First-principles data

We ran PET-OMat-S (machine-learned potential) on rhombohedral Au5Sb (R32) and found that its VRH shear modulus G is 17.62 GPa, its VRH Young's modulus is 50.29 GPa, its C11 is 132.3 GPa, its C12 is 99.36 GPa, its C13 is 109.1 GPa and its C33 is 141.5 GPa.
We ran MACE-MPA-0 (machine-learned potential) on hexagonal lanthanum lutetium oxide (P6_3/mmc) and found that its VRH shear modulus G is 53.88 GPa, its VRH Young's modulus is 141.3 GPa, its C11 is 198.8 GPa, its C12 is 110.2 GPa, its C13 is 76.43 GPa and its C33 is 203.2 GPa.
We ran MACE-MPA-0 (machine-learned potential) on cubic CaPb3 (Pm-3m) (same cell size and shape as LaPb3) and found that its VRH shear modulus G is 14.70 GPa, its VRH Young's modulus is 38.69 GPa, its C11 is 49.39 GPa, its C12 is 27.74 GPa, its C44 is 18.05 GPa and its Poisson's ratio (Hill) is 0.316.
When chalcopyrite LiInSe2 (I-42d) is calculated with DFT-PBE, the VRH shear modulus G is 13.84 GPa, the VRH Young's modulus is 36.09 GPa, the C11 is 39.98 GPa, the C12 is 22.93 GPa and the C13 is 26.54 GPa.
We ran EAM (force field) on monoclinic Ni2Cu3Al (Pm) and found that its VRH shear modulus G is 32.12 GPa and its VRH Young's modulus is 85.17 GPa.
When trigonal HfTa2C2Si (P3m1) is calculated with PET-OMat-S (machine-learned potential), the VRH shear modulus G is 59.93 GPa, the VRH Young's modulus is 163.9 GPa, the C11 is 322.9 GPa, the C12 is 126.0 GPa, the C13 is 154.9 GPa and the C33 is 336.4 GPa.
When hexagonal CoRh (P-6m2) is calculated with MACE-MPA-0 (machine-learned potential), the VRH shear modulus G is 116.7 GPa, the VRH Young's modulus is 298.7 GPa, the C11 is 406.7 GPa, the C12 is 157.3 GPa, the C13 is 125.9 GPa and the C33 is 406.1 GPa.
As measured, SnS (Pnma) has a shear modulus of 23.1 GPa (at room temperature, from the speeds of sound, on a sintered polycrystal), a Young's modulus of 39.6 GPa (ultrasonic pulse echo) and a Poisson's ratio of 0.251 (polycrystal, 97% dense, ultrasonic longitudinal and transverse speeds). When rocksalt stannous sulfide (Fm-3m) is calculated with SevenNet-0 (machine-learned potential), the VRH shear modulus G is 18.54 GPa, the VRH Young's modulus is 49.78 GPa, the C11 is 111.1 GPa, the C12 is 23.43 GPa, the C44 is 9.50 GPa and the Poisson's ratio (Hill) is 0.343.
We ran DFT-r2SCAN on Sn2PbSi5 (P-42m) (remark: doubtful: differences from other cells or methods may come from unequal k-meshes, smearings or other settings) and found that its VRH shear modulus G is 43.77 GPa, its VRH Young's modulus is 107.6 GPa, its C11 is 108.9 GPa, its C12 is 44.26 GPa, its C13 is 45.53 GPa and its C33 is 108.7 GPa.
When monoclinic GeZn6O7 (C2/m) is calculated with MACE-MPA-0 (machine-learned potential), the VRH shear modulus G is 52.37 GPa, the VRH Young's modulus is 140.5 GPa, the Poisson's ratio (Hill) is 0.341, the polycrystalline longitudinal elastic wave velocity vl is 5.821 km s⁻¹, the polycrystalline shear wave velocity is 2.858 km s⁻¹ and the Debye temperature derived from elastic moduli is 434.0 K.
We ran SevenNet-0 (machine-learned potential) on L12 YAl3 (Pm-3m) and found that its VRH shear modulus G is 31.05 GPa, its VRH Young's modulus is 82.13 GPa, its C11 is 104.2 GPa, its C12 is 63.67 GPa, its C44 is 41.34 GPa and its Poisson's ratio (Hill) is 0.323.
We ran SevenNet-l3i5 (machine-learned potential) on orthorhombic disodium metasilicate (Cmc2_1) and found that its VRH shear modulus G is 33.88 GPa and its VRH Young's modulus is 86.10 GPa.